Calculated properties

| Compound | Space group | System | Functional | Remark | Average volume per atom [Å3/atom] | experimental value |
|---|---|---|---|---|---|---|
| Al3Zr (zirconium trialuminide) | P4/mmm | - | DFT-LDA | - | 17 | Al3Zr (I4/mmm): volume 17.34 Å³/atom (diffraction) |
| TiSi2C3 | P3m1 | -1% [0001] uniaxial strain | PET-OMat-S (machine-learned potential) | - | 11 | - |
| MgHgSe2 | I-42d | -1% [001] uniaxial strain | TM | - | 27 | - |
| Ca3Mg3Ag2Au4 | Cm | - | DFT (PBEsol) | - | 21 | - |
| YO2 | Amm2 | - | MS0 | - | 13 | YO2 (P21/c): volume 17.16 Å³/atom (diffraction) |
| MgCdZnO3 | P3m1 | - | MACE-MPA-0 (machine-learned potential) | - | 14 | - |
| NbV3Pd8 | C2/m | - | hybrid DFT (HSE06) | - | 14 | - |
| MgGa2SnN4 | I-42m | - | WC | - | 13 | - |
| stannite copper cadmium germanium selenide | - | +1.6% [100] uniaxial strain | DFT (r2SCAN) | - | 23 | - |
| BaMg4GeSi2 | P4/mmm | - | DFT (PBEsol) | - | 23 | - |
| BaCdS2 | R-3m | - | hybrid DFT (HSE06) | - | 39 | BaCdS2 (Pnma): volume 26.38 Å³/atom (diffraction) |
| spinel nickel orthogermanate | - | at p = 12 GPa | r2SCAN+rVV10 | - | 9 | - |
| LiH4WNS4 | I-4 | - | optPBE-vdW | - | 18 | - |
| 1T-hafnium(IV) selenide | P-3m1 | at p = 3 GPa | SCAN+rVV10 | - | 23 | - |
| Mn2B | I4/mcm | at 8 GPa | HSE12s | - | 8 | Mn2B (I4/mcm) at ambient pressure: volume 9.29 Å³/atom (diffraction) |
| MgGeN2 | I-42d | -1.2% biaxial strain in the (110) plane | DFT (r2SCAN) | - | 12 | - |
| zinc-blende ZnS | - | - | PET-MAD-S 1.6 (machine-learned potential) | - | 20 | volume 19.09 Å³/atom (diffraction) |
| AlCo2Ni | P4/mmm | - | DFT (PBEsol) | - | 11 | - |
| GeSi3C6 | Cm | - | r2SCAN+SOC | - | 10 | - |
| Sc2InN | C2/m | - | PET-OMat-S (machine-learned potential) | - | 17 | - |
| Au2HgSiS3Te | Cm | +2.25% isotropic strain within the (001) plane | B3PW91 | - | 28 | - |
| Ni2AuAg | Fm-3m | - | GAM | - | 15 | - |
| B1 indium(III) nitride | - | -1.6% isotropic strain within the (110) plane | SOGGA | - | 12 | unstrained InN (P63mc): volume 15.39 Å³/atom (diffraction) |
| Pd2Au2Zn | I4/mmm | - | HISS | - | 16 | - |
| CoAuCu | P3m1 | +3% isotropic strain within the (11-20) plane | r2SCAN+rVV10 | - | 14 | - |
| ZnSe | P3m1 | - | DFT (r2SCAN) | - | 23 | ZnSe (F-43m): volume 22.76 Å³/atom (diffraction) |
| FrScTe2 | P63/mmc | - | r2SCAN+D3(BJ) | - | 36 | - |
| CsBrF6 (caesium hexafluorobromate) | R-3m | - | DFT-LDA | - | 15 | CsBrF6 (R-3): volume 17.48 Å³/atom (diffraction) |
| Mg2Zn3Se4Te | Imm2 | at p = 4 GPa | DFT (r2SCAN) | - | 24 | - |
| HgIn2Se2 | R-3m | - | DFT (PBEsol) | doubtful: it relaxed to a cell whose proportions differ from the given one's by over 8% | 30 | - |
| Sc3PtRh2Ga3 | P-62m | - | DFT (r2SCAN) | - | 17 | - |
| BeHg7SSe7 | P3m1 | - | r2SCAN+SOC | - | 27 | - |